First-principles data

compound, symmetry, case, measured, method, average volume per atom [Å3/atom]
barium calcium tungstate, No. 12, under uniaxial strain of -2% in the [001] direction, unstrained Ba2CaWO6 (I4/m): volume = 14.81 Å³/atom (diffraction), DFT (PBEsol), 14.4
MgZn₄SSe₄, No. 119, under uniaxial strain of -1% in the [001] direction, -, DFT (PBEsol), 22.3